Calculated properties

At the TPSS level, a lead dopant on a tin site in delta-AuSn (on 1 of 16 sublattice sites) (remark: doubtful: it includes the strain energy of another functional's geometry) shows a substitution energy of 0.30 eV.

At the LDA level, Ga substituting for Al (site 1 of 3) in CoAl6 (R-3m) (1 in 24) (remark: doubtful) shows a net μ_spin per cell of 1.338 Bohr magnetons.

At the Stillinger-Weber (force field) level, HgZnS2 (P3m1) shows an atomic volume of 22.3 A^3/atom.

At the SevenNet-0 (machine-learned potential) level, a tungsten dopant on a molybdenum site (site 2 of 2) in orthorhombic Mo3VS8 (Imm2) (on 1 of 6 sublattice sites) (remark: doubtful: it includes the strain energy of another functional's geometry) shows a substitution energy of 0.04 eV.

According to PBE, hexagonal SrIn2SbP (P63mc) has a lattice parameter a of 4.386 angstrom, a cell length c of 18.61 angstrom, a calculated density of 5.032 g cm⁻³, a mean NN distance of 2.863 angstrom and a minimum atomic pair distance r_min of 2.764 angstrom.

According to PET-MAD-S 1.6 (machine-learned potential), TaVF (Cm) (remark: doubtful: it relaxed to a cell whose proportions differ from the given one's by over 8%) has a frequency of the lowest Γ-point optical mode (negative values denote imaginary frequencies) of 128.1 cm⁻¹.

In the lab, HfCl4 (P2/c) shows a volume of 27.35 Å³/atom (diffraction). According to SevenNet-l3i5+D3(BJ) (machine-learned potential), HfCl4 (P2/c) has an atomic volume of 27.3 A^3/atom.

At the r2SCAN level, monoclinic HfVO4 (P21) (remark: doubtful: it includes the strain energy of another functional's geometry) shows a ΔE_f of -3.10 eV atom⁻¹.

According to PBE+rVV10L, the (1 0 0) tetragonal SrPd2As2 surface (I4/mmm) (8.9-Å-thick slab) has a N(E) within ~0.2 eV of E_F of 0.423 states/eV per atom.

At the MACE-MPA-0 (machine-learned potential) level, rhombohedral Ag2TaNbO6 (R-3) shows a ΔE_f of -2.04 eV atom⁻¹.

According to SevenNet-0 (machine-learned potential), the (100) surface of Sr2CuO3 (Immm) (7.1 Å film) has a surface energy γ of 1.06 J/m^2.

At the PBE level, a neutral H interstitial in cotunnite-type CaH2 (Pnma) (24-atom cell) shows a net μ_spin per cell of 1 Bohr magnetons and a maximum site-projected spin moment of 0.071 Bohr magnetons.